DFT results

[r2SCAN] Sc4Se3S (Cmmm): average volume per atom = 19.7 A^3/atom
[r2SCAN] orthorhombic Y₃CdN (Imma, #74): average volume per atom = 22.3 A^3/atom
[r2SCAN] Nd3SbSe2 (Immm): average volume per atom = 28.7 A^3/atom
[r2SCAN] Ca7SnN6 (Ibam): average volume per atom = 16.9 A^3/atom
[r2SCAN] monoclinic ZrTaC (C2/m, #12): average volume per atom = 15.4 A^3/atom
[r²SCAN+rVV10] orthorhombic Bi₄Cu₄Se₉ (Pnma, #62): average volume per atom = 23.9 A^3/atom
[r²SCAN+rVV10] Sr5Cu2O8 (I4/mmm): average volume per atom = 14.0 A^3/atom
[r²SCAN+rVV10] LiPdZn4 (Cmcm): average volume per atom = 13.6 A^3/atom
[r2SCAN] cubic Ca₇ScF₁₆ (Fm3̄m, #225): average volume per atom = 13.2 A^3/atom
[B3LYP] InGa31O48 (R3): average volume per atom = 10.0 A^3/atom
[r2SCAN] hexagonal EuAl₁₂O₁₉ (P6₃mc, #186): average volume per atom = 9.2 A^3/atom
[r2SCAN] monoclinic Sr₃B₂S₆ (C2/c, #15): average volume per atom = 23.4 A^3/atom [expt.: volume 23.05 Å³/atom (diffraction)]